Calculated properties

Formula  Symmetry  Functional  Volume [Å³/atom]  observed
LiBeP  P63/mmc  r2SCAN meta-GGA  11.6  LiBeP (P4/nmm): volume = 13.15 Å³/atom (diffraction)
Ba3Mn2S6 (barium manganese sulfide)  I4/mmm  optPBE-vdW  25.6  -